Experimentally, unstrained La2O3 (Ia-3) has a volume of 18.62 Å³/atom (diffraction). La2O3 [P6/mmm, #191] (+1% biaxial strain in the (0001) plane) was studied in r2SCAN meta-GGA, where its cell volume per atom equals 23.2 Å^3/atom.
FeCo3Ni3Ge [P4mm, #99] was studied in DFT (PBEsol), where its cell volume per atom equals 10.7 Å^3/atom.
ordered Hf0.6Zr0.4Se2 [P-3m1, #164] (+1% biaxial strain in the (0001) plane) was studied in r²SCAN+rVV10, where its cell volume per atom equals 25.8 Å^3/atom.
Within SevenNet-l3i5 (machine-learned potential), Ce3In [Pm-3m] is found to have a cell volume per atom of 28.1 Å^3/atom.
Experiment gives SiO2 (P41212) a volume of 14.27 Å³/atom (296 K, diffraction). Within r2SCAN meta-GGA, α-cristobalite SiO2 [P41212] is found to have a cell volume per atom of 14.3 Å^3/atom.
MgCd4O5 [Cm] (at 10 GPa) was studied in DFT (PBEsol), where its cell volume per atom equals 14.0 Å^3/atom.
Y4ZnAs4O [P-43m, #215] was studied in SevenNet-0 (machine-learned potential), where its cell volume per atom equals 22.7 Å^3/atom.
Within EAM (force field), PtNiCu3 [R3m] (+3% biaxial strain in the (0001) plane) is found to have a cell volume per atom of 12.6 Å^3/atom.
Experiment gives PtFe (P4/mmm) a volume of 13.80 Å³/atom (diffraction). L10 PtFe [P4/mmm] was studied in DFT (PBE), where its cell volume per atom equals 14.2 Å^3/atom.
Zr4O7Te [Pmm2] (+2.4% uniaxial strain along [010]) was studied in PET-OMAD-S (machine-learned potential), where its cell volume per atom equals 14.2 Å^3/atom.
PtCu2Co2 [R3m, #160] was studied in PET-OMat-S (machine-learned potential), where its cell volume per atom equals 12.5 Å^3/atom.
AgCu2In [R-3m, #166] (at 4.5 GPa) was studied in SevenNet-l3i5 (machine-learned potential), where its cell volume per atom equals 15.4 Å^3/atom.